Formula	Symmetry	Case	Theory	Remark	Result	expt.
Fr3CsBrCl3	Amm2	-	PET-MAD-S 1.6 (machine-learned potential)	without LO-TO splitting	maximum zone-center phonon frequency (no LO-TO splitting) 99 1/cm	-
MoKCs₂Br₆	Fm3̄m	-	DFT-HSE06	-	crystal density 3.845 g/cc; nearest-neighbor distance averaged over all atoms 2.949 angstrom; lattice parameter a 11.50 angstrom; average Br-site bond length (first coordination sphere) 2.598 angstrom	-
Cd₄N₃	I4/mmm	-	SevenNet-l3i5 (machine-learned potential)	-	compression modulus 75 GPa	-
NaGeO	I4/mmm	-	DFT-r2SCAN	-	ΔH_f -1.1 eV atom⁻¹	-
C₁₀H₆Br₂AuI₄N₂	P1̄	-	rev-vdW-DF2	doubtful: the average over energy may be far from the value at the Fermi level itself, and can even change the other way	density of states within about 0.4 eV of the Fermi energy 0.112 states/eV per atom	-
gamma-tellurium(IV) oxide	-	-	DD-r²SCANH	-	computed smallest direct gap 5.443 eV	TeO2 (alpha-TeO2 (paratellurite), P41212): smallest direct gap = 3.79 eV (powder, diffuse reflectance spectroscopy)
MnCr₃Se₈	R3̄m	-	r²SCAN-L	-	magnetization M 0.8 Bohr magnetons per atom	-
Al₁₀Cu₂NbTaTi₂	I4/mmm	-	DFT-HSE06	-	computed E_g 0.0 eV	-
PtRu₅Nb₄	C2/m	-	DFT-HSE06	-	density of states within about 0.2 eV of the Fermi energy 0.401 states/eV per atom	-
HfTiS3Se	Cm	-	rev-vdW-DF2	-	lowest zone-centre optic mode frequency (negative when imaginary) -87.34 1/cm	-
C₁₄H₁₀	P2₁	external pressure of 1 GPa	r²SCAN+D3(BJ)	-	atomic volume 9 Å3/atom	C14H10 (P21) at ambient pressure: volume = 10.09 Å³/atom (diffraction)
NbGeO4	Cmmm	-1% biaxial strain in the (001) plane	DFT-r2SCAN	-	longest Nb bond length in the first coordination shell 2.053 angstrom; strain along the (001) plane normal 0.825 %	-